Calculated properties

Sr₄SbTe₂Cl (I4/mmm), -1.2% (100) biaxial strain by r²SCAN → length of lattice vector c 13.21 Å, density 4.440 g/cm^3, average nearest-neighbour interatomic distance 3.247 Å, smallest first-neighbour distance of strontium 3.223 Å, longest Sr–X distance (X = first-shell neighbor) 3.382 Å, εzz (z normal to the (100) plane) 0.326 %
InAl₃SbAs₃ (P3m1), -1.5% (10-10) biaxial strain by HSE → length of lattice vector c 13.51 Å, density 4.453 g/cm^3, average nearest-neighbour interatomic distance 2.480 Å, smallest first-neighbour distance of aluminum 2.437 Å, longest Al–X distance (X = first-shell neighbor) 2.596 Å, εzz (z normal to the (10-10) plane) 1.010 %
BaPtGe₃ (Fmm2) by r²SCAN → length of lattice vector c 10.25 Å, density 8.433 g/cm^3, average nearest-neighbour interatomic distance 2.713 Å, mean nearest-neighbour (NN) distance of barium for a coordination number of 17 3.479 Å
Ga₂NP (R3m), ε_[1-100] = -1%, uniaxial by GGA-PBEsol → length of lattice vector c 17.51 Å, density 4.947 g/cm^3, average nearest-neighbour interatomic distance 2.059 Å, smallest first-neighbour distance of phosphorus 2.250 Å, longest P–X distance (X = first-shell neighbor) 2.346 Å, average Poisson strain 0.278 %
CuSnBi (P6₃mc), pressure: 4 GPa by r²SCAN (remark: doubtful: two programs disagree under PBEsol) → length of lattice vector c 8.930 Å, longest Cu–X distance (X = first-shell neighbor) 3.149 Å
WC-type WN, +1% (10-10) biaxial strain by r²SCAN → length of lattice vector c 2.923 Å, density 15.92 g/cm^3, average nearest-neighbour interatomic distance 2.196 Å, smallest first-neighbour distance of tungsten 2.196 Å, longest W–X distance (X = first-shell neighbor) 2.207 Å, εzz (z normal to the (10-10) plane) -0.661 %; vs measured: unstrained WN (hexagonal, P-6m2): density = 15940 kg/m³; unstrained WN (simple hexagonal, P-6m2): a = 2.893, c = 2.826 Å (298 K)
Mg2NbPd3 (P4/mmm), +2% biaxial strain in the (100) plane by r²SCAN → length of lattice vector c 11.12 Å, density 7.889 g/cm^3, average nearest-neighbour interatomic distance 2.779 Å, smallest first-neighbour distance of magnesium 2.758 Å, longest Mg–X distance (X = first-shell neighbor) 3.003 Å, εzz (z normal to the (100) plane) -1.285 %
MgZnO₂ (P4/nmm), ε_[100] = -1.5%, uniaxial by r²SCAN → length of lattice vector c 8.527 Å, density 5.343 g/cm^3, average nearest-neighbour interatomic distance 2.104 Å, smallest first-neighbour distance of oxygen 2.103 Å, longest O–X distance (X = first-shell neighbor) 2.163 Å, average Poisson strain 0.381 %
CaCuGa₃ (F222) by r²SCAN (remark: doubtful: two programs disagree under PBEsol) → length of lattice vector c 10.73 Å
In₃AlAs₄ (R3m), ε_[11-20] = +2.4%, uniaxial by r²SCAN → length of lattice vector c 41.44 Å, density 5.101 g/cm^3, average nearest-neighbour interatomic distance 2.569 Å, smallest first-neighbour distance of indium 2.621 Å, longest In–X distance (X = first-shell neighbor) 2.657 Å, average Poisson strain -0.643 %
Nb₄N₅ (I4/m), ε_[100] = -0.75%, uniaxial by r²SCAN → length of lattice vector c 4.284 Å, density 7.272 g/cm^3, average nearest-neighbour interatomic distance 2.108 Å, smallest first-neighbour distance of nitrogen 2.071 Å, longest N–X distance (X = first-shell neighbor) 2.212 Å, average Poisson strain 0.145 %; vs measured: unstrained Nb4N5 (I4/m): a = 6.853, c = 4.27 Å (powder)
Zr2InAl (P4/mmm), -1% biaxial strain in the (100) plane by r²SCAN → length of lattice vector c 8.619 Å, density 6.635 g/cm^3, average nearest-neighbour interatomic distance 2.972 Å, smallest first-neighbour distance of zirconium 2.948 Å, longest Zr–X distance (X = first-shell neighbor) 3.172 Å, εzz (z normal to the (100) plane) 0.701 %